{"compound": "TaScSr₂Si₂O₁₀", "space_group": "P1̄", "method": "HSE06", "electronic permittivity": 3.29, "lowest optical vibration at Γ [cm⁻¹]": 59, "highest vibration at Γ, with the longitudinal shift [cm⁻¹]": 1020}
{"compound": "InSBr", "space_group": "R3m", "method": "HSE06+D3", "electronic permittivity": 4.90, "lowest optical vibration at Γ [cm⁻¹]": 61, "highest vibration at Γ, with the longitudinal shift [cm⁻¹]": 324}
{"compound": "MgSe (magnesium selenide)", "space_group": "P6₃/mmc", "expt.": "MgSe (rock salt, Fm-3m): electronic permittivity = 5.9", "method": "HSEsol", "electronic permittivity": 4.71, "lowest optical vibration at Γ [cm⁻¹]": 83, "highest vibration at Γ, with the longitudinal shift [cm⁻¹]": 348}
{"compound": "HfMgLa₂O₆", "space_group": "P2₁/c", "method": "r²SCAN", "electronic permittivity": 4.33, "lowest optical vibration at Γ [cm⁻¹]": 82, "highest vibration at Γ, with the longitudinal shift [cm⁻¹]": 693}
{"compound": "Ca₃Ga₃TaSi₂O₁₄ (CTGS)", "space_group": "P321", "method": "HSE06", "electronic permittivity": 3.13, "lowest optical vibration at Γ [cm⁻¹]": 49, "highest vibration at Γ, with the longitudinal shift [cm⁻¹]": 1050}
{"compound": "YAlO₃ (yttrium orthoaluminate)", "space_group": "Pbcm", "expt.": "YAlO3 (orthorhombic distorted perovskite (Pbnm), Pnma): electronic permittivity = 3.7 (single crystal, along c, 300 K, spectroscopic ellipsometry)", "method": "r²SCAN", "electronic permittivity": 3.90, "lowest optical vibration at Γ [cm⁻¹]": 58, "highest vibration at Γ, with the longitudinal shift [cm⁻¹]": 778}
{"compound": "ZrGd₂O₅", "space_group": "Cmcm", "method": "HSE06, on the structure from r²SCAN", "electronic permittivity": 3.54}
{"compound": "BiScO3", "space_group": "R-3", "method": "r²SCAN", "electronic permittivity": 4.37, "lowest optical vibration at Γ [cm⁻¹]": 106, "highest vibration at Γ, with the longitudinal shift [cm⁻¹]": 709}
{"compound": "HfMgGd₂O₆", "space_group": "P2₁/c", "method": "HSE06, on the structure from r²SCAN", "electronic permittivity": 3.98}
{"compound": "WSb2O6", "space_group": "P21/c", "method": "r²SCAN", "electronic permittivity": 5.41, "lowest optical vibration at Γ [cm⁻¹]": 25, "highest vibration at Γ, with the longitudinal shift [cm⁻¹]": 984}
{"compound": "AlGaTbNdO₆", "space_group": "P1̄", "method": "HSE06", "electronic permittivity": 3.99, "lowest optical vibration at Γ [cm⁻¹]": 94, "highest vibration at Γ, with the longitudinal shift [cm⁻¹]": 723}
{"compound": "Gd2MgZrO6", "space_group": "P21/c", "method": "HSE06, on the structure from r²SCAN", "electronic permittivity": 4.04}
{"compound": "Hf₂ThO₆", "space_group": "P2₁/c", "method": "HSE06", "electronic permittivity": 4.28, "lowest optical vibration at Γ [cm⁻¹]": 50, "highest vibration at Γ, with the longitudinal shift [cm⁻¹]": 789}
{"compound": "ZrHfCa₂O₆", "space_group": "R3", "method": "r²SCAN", "electronic permittivity": 4.07, "lowest optical vibration at Γ [cm⁻¹]": 170, "highest vibration at Γ, with the longitudinal shift [cm⁻¹]": 784}
{"compound": "Ti₁₁NiO₂₄", "space_group": "Immm", "method": "r²SCAN+U", "electronic permittivity": 7.52, "lowest optical vibration at Γ [cm⁻¹]": 42, "highest vibration at Γ, with the longitudinal shift [cm⁻¹]": 817}
{"compound": "Sc2WO6", "space_group": "P2/c", "method": "r²SCAN", "electronic permittivity": 5.16, "lowest optical vibration at Γ [cm⁻¹]": 83, "highest vibration at Γ, with the longitudinal shift [cm⁻¹]": 872}
{"compound": "Tl4WO5", "space_group": "I4", "method": "r²SCAN", "electronic permittivity": 6.98, "lowest optical vibration at Γ [cm⁻¹]": 39, "highest vibration at Γ, with the longitudinal shift [cm⁻¹]": 770}
{"compound": "AlGaLuGdO₆", "space_group": "P2₁", "method": "HSE06", "electronic permittivity": 3.92, "lowest optical vibration at Γ [cm⁻¹]": 91, "highest vibration at Γ, with the longitudinal shift [cm⁻¹]": 717}
{"compound": "K2Ba2Te3", "space_group": "I213", "method": "r²SCAN", "electronic permittivity": 5.01}
{"compound": "TaHfLaO₆", "space_group": "P312", "method": "r²SCAN", "electronic permittivity": 4.12, "lowest optical vibration at Γ [cm⁻¹]": 69, "highest vibration at Γ, with the longitudinal shift [cm⁻¹]": 740}
{"compound": "WLa₂O₆", "space_group": "P2₁2₁2₁", "method": "HSE06", "electronic permittivity": 4.10, "lowest optical vibration at Γ [cm⁻¹]": 57, "highest vibration at Γ, with the longitudinal shift [cm⁻¹]": 842}
{"compound": "Zr₂ThO₆", "space_group": "C2/m", "method": "HSE06", "electronic permittivity": 3.92, "lowest optical vibration at Γ [cm⁻¹]": 101, "highest vibration at Γ, with the longitudinal shift [cm⁻¹]": 750}
{"compound": "HfSrSiO₅", "space_group": "C2/c", "method": "HSE06", "electronic permittivity": 3.19, "lowest optical vibration at Γ [cm⁻¹]": 33, "highest vibration at Γ, with the longitudinal shift [cm⁻¹]": 989}
{"compound": "LaNbO₄ (lanthanum niobate)", "space_group": "I4₁/a", "method": "r²SCAN", "electronic permittivity": 4.33, "lowest optical vibration at Γ [cm⁻¹]": 88, "highest vibration at Γ, with the longitudinal shift [cm⁻¹]": 822}
{"compound": "Ir₂Ba₃O₉", "space_group": "P3̄m1", "method": "HSE06, on the structure from r²SCAN", "electronic permittivity": 5.41}
{"compound": "double perovskite tricalcium tungstate", "method": "HSE06", "electronic permittivity": 3.79, "lowest optical vibration at Γ [cm⁻¹]": 77, "highest vibration at Γ, with the longitudinal shift [cm⁻¹]": 830}
{"compound": "GaNbO₄ (gallium niobate)", "space_group": "C2/m", "method": "HSE06", "electronic permittivity": 3.95, "lowest optical vibration at Γ [cm⁻¹]": 112, "highest vibration at Γ, with the longitudinal shift [cm⁻¹]": 1043}
{"compound": "IrSrBa₂O₆", "space_group": "C2/m", "method": "HSE06, on the structure from r²SCAN", "electronic permittivity": 4.73}
{"compound": "TiGd₂O₅", "space_group": "P2₁/c", "method": "HSE06", "electronic permittivity": 3.78, "lowest optical vibration at Γ [cm⁻¹]": 58, "highest vibration at Γ, with the longitudinal shift [cm⁻¹]": 863}
{"compound": "NiMgO₂", "space_group": "P4/m", "method": "HSE06", "electronic permittivity": 3.98, "lowest optical vibration at Γ [cm⁻¹]": 191, "highest vibration at Γ, with the longitudinal shift [cm⁻¹]": 658}
{"compound": "Pb3Zr2TiO9", "space_group": "P3m1", "method": "r²SCAN", "electronic permittivity": 5.89, "lowest optical vibration at Γ [cm⁻¹]": 29, "highest vibration at Γ, with the longitudinal shift [cm⁻¹]": 795}
{"compound": "WCa₂SrO₆", "space_group": "R3", "method": "HSE06", "electronic permittivity": 3.73, "lowest optical vibration at Γ [cm⁻¹]": 65, "highest vibration at Γ, with the longitudinal shift [cm⁻¹]": 837}